Within AM05, Mg10GeBi in C2 (+2.4% biaxial strain in the (001) plane) (remark: doubtful) is found to have an energy relative to the unstrained cell of 4.822 meV/atom.
A two-dimensional structure of LaYGeI2 (isotropic in-plane strain of +0.75%) was studied in LDA (VWN), where its hole mass (harmonic mean over directions) equals 0.495 m_e.
rhombohedral MnRu4 in R-3m, no. 166 (keeping the MnFe4 lattice) was studied in GGA-PBEsol, where its density of states within about 0.2 eV of the Fermi level equals 0.800 states/eV per atom.
cubic perovskite BaMoO3 in Pm-3m (at 10 GPa) was studied in GGA-PBE, where its calculated band gap equals 0.0 eV.
monoclinic ordered Si0.5Ge0.125Sn0.375 in P2, no. 3 ([001], [010] shear strain component = +2.25%) was studied in DFT-LDA, where its energy relative to the unstrained cell equals 2.054 meV/atom and its shear stress equals 1.185 GPa.
rhombohedral LaGaSc2O6 in R3, no. 146 was studied in GGA-PBE, where its bulk modulus equals 148 GPa.
Within DFT-LDA, cubic Si3N4 in I-43d, no. 220 (keeping the Ge3N4 lattice) is found to have a lowest optical phonon at the zone centre (negative if imaginary) of 277.5 cm⁻¹.
BeBr2 in Ibam was studied in MACE-MPA-0+D3(BJ) (machine-learned potential) (remark: without LO-TO splitting), where its highest zone-center phonon frequency equals 603 cm⁻¹. In experiments on it, the highest zone-centre phonon is 585 cm⁻¹ (powder, Raman spectroscopy).
orthorhombic MgSi in Cmcm, no. 63 was studied in revTPSS, where its density of states within about 0.2 eV of the Fermi level equals 0.360 states/eV per atom and its mean Fermi velocity equals 7.278 10⁵ m/s.
Within GGA-PBEsol, rhombohedral ZrTi2MoN4 in R3m, no. 160 (+2.4% (10-10) biaxial strain) is found to have a lattice constant a of 3.020 Å, a lattice constant c of 30.67 Å, a density of 6.821 g/cm³, a mean distance to the nearest neighbour of 2.134 Å, a shortest distance from N to its first shell of neighbours of 2.098 Å and a longest distance from N to its first shell of neighbours of 2.267 Å.
Within r²SCAN, orthorhombic ordered Si0.5Ge0.5 in Pmm2, no. 25 (ε_biax = +3% in the (001) plane, all other strains zero) is found to have a calculated band gap of 0.5 eV. As measured, Si0.5Ge0.5 (alloy, amorphous) has an optical gap of 1.45 eV (film, hydrogenated a-Si,Ge:H, about 50 at.% Ge, glow discharge, Tauc plot).
tetragonal Ni2MnIn in P4/mmm, no. 123 was studied in GGA-PBE, where its density equals 8.515 g/cm³ and its mean distance to the nearest neighbour equals 2.587 Å.
Within PET-OMat-S (machine-learned potential), layered perovskite Li2La2Ti3O10 (-2% (110) biaxial strain) is found to have an energy relative to the unstrained cell of 6.726 meV/atom and a mean in-plane stress, positive in tension of -4.675 GPa.
Within GGA-PBE, tetragonal BaAg2Se2 in I4/mmm, no. 139 (+1% (001) biaxial strain) is found to have a calculated band gap of 0.5 eV.
tetragonal La2PbHfO6 in P4/mmm, no. 123 was studied in r²SCAN (remark: doubtful), where its mean distance to the nearest neighbour equals 2.254 Å, its lattice constant c equals 8.598 Å and its mean distance from the Hf site to its 6 nearest neighbours equals 2.074 Å.
Within GGA-PBEsol, RbLi2CuS2 in P-6m2 is found to have a volume of 19 Å³ per atom.
Within r²SCAN, Li6O2ClBr in P4/mmm (+2% biaxial strain in the (001) plane, other dimensions held) is found to have a mean distance to the nearest neighbour of 2.126 Å, a shortest distance from Li to its first shell of neighbours of 1.915 Å and a longest distance from Li to its first shell of neighbours of 1.990 Å.
Cr3Si-type Nb3Sb was studied in WC (remark: doubtful), where its density of states within about 0.2 eV of the Fermi level equals 0.497 states/eV per atom.
Within r2SCAN+D3(BJ), cubic SrTiO3 in Pm-3m (+4.5% biaxial strain in the (001) plane) is found to have a volume of 13 Å³ per atom. Experimentally, unstrained SrTiO3 (Pm-3m) has a volume of 11.91 Å³/atom (diffraction).
orthorhombic AlB7P8 in Fmm2, no. 42 was studied in MACE-MPA-0+D3(BJ) (machine-learned potential), where its lowest optical phonon at the zone centre (negative if imaginary) equals -249.7 cm⁻¹.
Within MACE-MPA-0 (machine-learned potential), filled skutterudite LaFe4As12 in Im-3 is found to have a formation energy of -0.4 eV per atom.
Within GGA-PBE, Cu3In5Al in P3m1 (on the lattice of Pt3In5Al) is found to have a density of states within about 0.2 eV of the Fermi level of 0.339 states/eV per atom.
Within PET-OMAD-S (machine-learned potential), cristobalite-like BPO4 is found to have a bulk modulus of 55 GPa. As measured, BPO4 (I-4) has a bulk modulus of 56 GPa (powder, high-pressure X-ray diffraction).
Within GGA-PBEsol, CuAu-ordered GaP0.5As0.5 in P-4m2, no. 115 (remark: without LO-TO splitting) is found to have a highest zone-center phonon frequency of 344 cm⁻¹.